Formula  Symmetry  System  Theory  Remark  Result  lab value
MoVC  P3m1  on the lattice of TaVC  PBEsol  -  elastic Debye temperature 603.2 K  -
RuIrAlCu  P3m1, trigonal  -  PBEsol  -  volume 13.4 Å³/atom  -
YRu2Si2  I4/mmm, tetragonal  fixed LaRu2Si2 cell  optB88-vdW  -  density of states within about 0.2 eV of the Fermi level 0.510 states/eV per atom  -
Ca3Ga3SnGe2H3  R3, rhombohedral  -  PBEsol  doubtful  mean electronic relative permittivity 17.65; long-wavelength refractive index (mean over directions) 4.201  -
AgCuPt  F-43m, cubic  -  PET-OMat-S (machine-learned potential)  without LO-TO splitting  highest zone-center phonon frequency 214 cm-1  -
PdAuSnSb  P3m1, trigonal  -  PBEsol  -  volume 21.3 Å³/atom  -
AlSb  -  -  PBE  -  hole mass (harmonic mean over directions) 0.163 m_e  hole mass 0.4 m_e
TiTaW2  P4/mmm, tetragonal  -  r²SCAN  -  resistivity times mean free path, ρλ (mean over directions) 4.797 10⁻¹⁶ Ω m²; resistivity times mean free path, ρλ (in the basal plane) 4.887 10⁻¹⁶ Ω m²; resistivity times mean free path, ρλ (along c) 4.626 10⁻¹⁶ Ω m²; Poisson's ratio (Hill average) 0.370; longitudinal speed of sound in a polycrystal 4.569 km/s; transverse speed of sound in a polycrystal 2.075 km/s  -
ordered Cd0.5Mg0.5Te  R3m, rhombohedral  -  PBEsol  -  hole mass (harmonic mean over directions) 0.254 m_e; shear modulus (Hill average) 12.78 GPa; Young's modulus (Hill average) 34.56 GPa; elastic constant C11 60.18 GPa; elastic constant C12 30.83 GPa  -
AlBP2  P-4m2, tetragonal  P = 10 GPa  r²SCAN  -  calculated smallest direct gap 0.871 eV  -
pyrite-type PtBi2  -  -  PBEsol  -  longitudinal speed of sound in a polycrystal 3.181 km/s; transverse speed of sound in a polycrystal 1.499 km/s; elastic Debye temperature 171.0 K  Debye temperature 199 K (cubic beta phase, single crystal, calorimetric, relaxation calorimetry)
Al4Sb3As  R3m  -  PBE  -  mean electron effective mass 0.09 m_e  -